Calculated properties

Experiment gives ZrNiSn (F-43m) a volume of 18.91 Å³/atom (diffraction).
Q: What does r2SCAN meta-GGA give for half-Heusler zirconium nickel tin (F4̄3m)?
A: The volume is 19.1 Å3/atom.

Task: estimate the PET-OMat-S (machine-learned potential) result for TaS (tantalum monosulfide) (P6₃/mmc).
Answer: volume 15.4 Å3/atom

Q: What does r2SCAN meta-GGA give for Sc2Ir3Sn2 (R3m)?
A: The volume is 18.4 Å3/atom.

Task: estimate the MACE-MPA-0 (machine-learned potential) result for Sr₂Mg₂SiGe (Pmc2₁).
Answer: volume 25.7 Å3/atom

Q: What does r2SCAN meta-GGA give for Ge5S7 (C2/m)?
A: The volume is 21.1 Å3/atom.

Q: What does r2SCAN+rVV10 give for CaInI3 (Cmcm)?
A: The volume is 38.7 Å3/atom.

Task: estimate the BEEF-vdW result for MgSc₃S (Cmmm).
Answer: volume 23.0 Å3/atom

Task: estimate the rev-vdW-DF2 result for POI₃ (Pmn2₁) (uniaxial strain ∥ [001]: +1%).
Answer: volume 36.9 Å3/atom

Experiment gives ZnS (P63mc) a volume of 19.76 Å³/atom (10-layer polytype, diffraction).
Task: estimate the Stillinger-Weber (force field) result for 10H-zinc sulfide.
Answer: volume 19.8 Å3/atom

Q: What does MACE-MPA-0 (machine-learned potential) give for SrCuO₂ (Cmcm) (uniaxial strain ∥ [010]: -1%)?
A: The volume is 13.8 Å3/atom.

Task: estimate the GGA-PBEsol result for Ni₅Ge (Cmmm).
Answer: volume 10.7 Å3/atom

Task: estimate the GGA-PBEsol result for HfCo₂NiSi₅ (P3m1) (uniaxial strain ∥ [0001]: -1.6%).
Answer: volume 13.7 Å3/atom

Experiment gives CsPbBr3 (Pm-3m) a volume of 40.45 Å³/atom (diffraction).
Q: What does DFT-LDA give for cubic cesium lead bromide (Pm3̄m)?
A: The volume is 38.8 Å3/atom.

Task: estimate the r2SCAN meta-GGA result for CuSiP₂ (I4̄2d).
Answer: volume 17.7 Å3/atom

Task: estimate the HSE06 hybrid DFT result for HfZr₃Mo₂Si₄ (Amm2) ((001) biaxial strain, ε = +1%).
Answer: volume 17.1 Å3/atom

Q: What does r2SCAN meta-GGA give for SnGePb₄ (Cm) (4 GPa)?
A: The volume is 34.0 Å3/atom.

Task: estimate the HSE06 hybrid DFT result for BaScAuTe₃ (Cmcm).
Answer: volume 30.4 Å3/atom

Q: What does PET-OMat-S (machine-learned potential) give for FePt₂Ni (P4/mmm) ((001) biaxial strain, ε = +1.5%)?
A: The volume is 13.8 Å3/atom.

Task: estimate the PET-OMAD-S (machine-learned potential) result for Cd₃SeTe₂ (I4/mmm).
Answer: volume 25.6 Å3/atom

Q: What does r2SCAN meta-GGA give for Na2HfF6 (P-31m)?
A: The volume is 13.8 Å3/atom.

In the lab, unstrained CeSi (Pnma) shows a volume of 24.42 Å³/atom (diffraction).
Q: What does GGA-PBEsol give for CeSi (cerium monosilicide) (Pnma) (uniaxial strain ∥ [010]: +1.6%)?
A: The volume is 22.4 Å3/atom.

Task: estimate the EAM (force field) result for W₃Mo₄ (Fmm2) (2 GPa).
Answer: volume 15.7 Å3/atom

Task: estimate the GGA-PBEsol result for SrHfPb₂O₆ (F4̄3m).
Answer: volume 14.5 Å3/atom

Q: What does GGA-PBEsol give for BaSb₃ (P2₁/c)?
A: The volume is 34.7 Å3/atom.

In experiments on TaS2 (Fmm2) at ambient pressure, the volume is 35.06 Å³/atom (diffraction).
Task: estimate the r2SCAN+D3(BJ) result for TaS₂ (tantalum disulfide) (R3̄m) (0.5 GPa).
Answer: volume 19.3 Å3/atom

Task: estimate the GGA-PBEsol result for KAg3ZnC6N6 (P312) (remark: doubtful: it relaxed to a cell whose proportions differ from the given one's by over 8%).
Answer: volume 18.2 Å3/atom

Task: estimate the DFT-LDA result for K₂WCl₄I₂ (I4/mmm).
Answer: volume 27.4 Å3/atom

Task: estimate the CHGNet 0.3.0+D3(BJ) (machine-learned potential) result for Pt3SSe5 (P31m) (+1.5% uniaxial strain along [11-20]) (remark: doubtful: it relaxed to a cell whose proportions differ from the given one's by over 8%).
Answer: volume 18.9 Å3/atom

Q: What does HSEsol give for Sc₂O₂Se (P3̄m1)?
A: The volume is 13.9 Å3/atom.

Experimentally, Fe2O3 (R-3c) has a volume of 10.06 Å³/atom (diffraction).
Q: What does rigid-ion Morse (force field) give for α-Fe2O3 (R-3c)?
A: The volume is 9.5 Å3/atom.

Task: estimate the WC result for TaRu₃ (I4/mmm).
Answer: volume 14.5 Å3/atom

Task: estimate the r2SCAN meta-GGA result for Ca₆IrO (P3̄1m).
Answer: volume 32.0 Å3/atom